According to DFT (PBE), LiNbO3 (P4mm) has a volume of 12.9 Å³/atom. Experimentally, LiNbO3 (R3c) has a volume of 10.63 Å³/atom (293 K, diffraction). According to WC, W2RuFe3 (Ama2) has a computed band gap of 0.00 eV. According to DFT (PBEsol), ScBa2NbO6 (P4/mmm) (+3% biaxial strain in the (001) plane) has an energy relative to the unstrained cell of 24.23 meV/atom and a mean in-plane stress, positive in tension of 9.014 GPa. At the DFT (PBEsol) level, CaPbNb2O6 (P4mm) shows a formation energy of -2.49 eV/atom. At the DFT (PBEsol) level, Fe1 La1 S3 (Pm-3m) shows a magnetic moment of 0.51 μB/atom. According to PBE+D3, rutile ZnF2 (P42/mnm) (+3% [001] uniaxial strain) has a volume of 12.0 Å³/atom. In the lab, unstrained ZnF2 (P42/mnm) shows a volume of 11.55 Å³/atom (diffraction). According to DFT (PBE), Ca3 F3 P1 (Pm-3m) has a computed smallest direct gap of 2.343 eV. According to DFT (PBE), rock-salt NbC (Fm-3m) has a density of states within about 0.2 eV of the Fermi level of 0.362 states/eV per atom and a mean Fermi velocity of 8.183 10⁵ m/s. According to DFT (PBE), Ba1 O6 Pb1 Sr1 Ti1 (Pmm2) has a volume of 14.7 Å³/atom. At the DFT (PBEsol) level, Ni1 Pt1 (R-3m) (remark: doubtful: it includes the strain energy of another functional's geometry) shows an energy relative to the P2 structure of 11.32 meV/atom. According to WC, Cu1 Ga1 O2 (R-3m) (fixed CuAlO2 cell) (remark: doubtful) has a hole mass (harmonic mean over directions) of 0.828 m_e. At the HSEsol level, S1 Se7 Sn2 Zr2 (P3m1) shows a computed band gap of 0.98 eV. At the DFT (LDA) level, Co3 Ni5 Sn4 Ti4 (P-43m) (fixed V4Co3Ni5Sn4 cell) shows a computed band gap of 0.00 eV. According to DFT (PBE), ordered Cs0.5Na0.5F (R-3m) ((0001) in-plane biaxial strain of +1.5%, no out-of-plane cell relaxation) (remark: doubtful) has a hole mass (harmonic mean over directions) of 2.362 m_e. According to DFT (PBEsol), LaLuO3 (R-3c) (at 4 GPa) has a lattice constant a of 5.904 Å, a lattice constant c of 14.05 Å, a density of 8.503 g/cm³, a mean distance to the nearest neighbour of 2.194 Å and a shortest distance from Lu to another atom of 2.169 Å. At the DFT (PBE) level, Ge1 O7 Si1 Y2 (Cm) (+1.5% [001] uniaxial strain) shows an electron effective mass of 0.50 m_e.